DFT results

| Crystal | Symmetry | Case | Theory | Result | experiment |
|---|---|---|---|---|---|
| LiO | P-62m | at 3 GPa | r2SCAN | mean lattice thermal conductivity at 300 K 10.59 W/(m K); lattice thermal conductivity across the c axis at 300 K 9.864 W/(m K); lattice thermal conductivity along the c axis at 300 K 12.05 W/(m K); mean lattice thermal conductivity at 300 K with a single isotope of each element 10.66 W/(m K) | - |
| CaO2 | Immm | - | PET-OMat-S (machine-learned potential) | mean lattice thermal conductivity at 300 K 9.854 W/(m K); mean lattice thermal conductivity at 300 K with a single isotope of each element 9.942 W/(m K) | - |
| cubic spinel zinc gallium oxide | - | external pressure of 1.5 GPa | r2SCAN | mean lattice thermal conductivity at 300 K 27.11 W/(m K); mean lattice thermal conductivity at 300 K with a single isotope of each element 27.60 W/(m K) | ZnGa2O4 (spinel, Fd-3m) at ambient pressure: thermal conductivity 22.1 W/(m K) (single crystal, 298 K) |
| GaBP2 | P-4m2 | +0.5% uniaxial strain along [001] | PET-OMAD-S (machine-learned potential) | mean lattice thermal conductivity at 300 K 79.98 W/(m K); lattice thermal conductivity across the c axis at 300 K 91.17 W/(m K); lattice thermal conductivity along the c axis at 300 K 57.62 W/(m K); mean lattice thermal conductivity at 300 K with a single isotope of each element 87.64 W/(m K) | - |
| wurtzite magnesium selenide | P6₃mc | - | r2SCAN | mean lattice thermal conductivity at 300 K 25.09 W/(m K); lattice thermal conductivity across the c axis at 300 K 23.98 W/(m K); lattice thermal conductivity along the c axis at 300 K 27.32 W/(m K); mean lattice thermal conductivity at 300 K with a single isotope of each element 27.78 W/(m K) | - |
| half-Heusler TaFeSb | F4̄3m | biaxial ε∥ = +2.4%, (111) plane | PET-OMat-S (machine-learned potential) | mean lattice thermal conductivity at 300 K 19.18 W/(m K); lattice thermal conductivity across the c axis at 300 K 18.88 W/(m K); lattice thermal conductivity along the c axis at 300 K 19.78 W/(m K); mean lattice thermal conductivity at 300 K with a single isotope of each element 19.31 W/(m K) | unstrained TaFeSb (F-43m): thermal conductivity 8.8 W/(m K) (polycrystal, 295 K, laser flash) |
| Mg₂ZnO₃ | Immm | external pressure of 8 GPa | PET-OMat-S (machine-learned potential) | mean lattice thermal conductivity at 300 K 19.95 W/(m K); mean lattice thermal conductivity at 300 K with a single isotope of each element 20.54 W/(m K) | - |
| Al₂AsBi | R3m | - | PET-OMat-S (machine-learned potential) | mean lattice thermal conductivity at 300 K 9.494 W/(m K); lattice thermal conductivity across the c axis at 300 K 11.69 W/(m K); lattice thermal conductivity along the c axis at 300 K 5.098 W/(m K); mean lattice thermal conductivity at 300 K with a single isotope of each element 9.494 W/(m K) | - |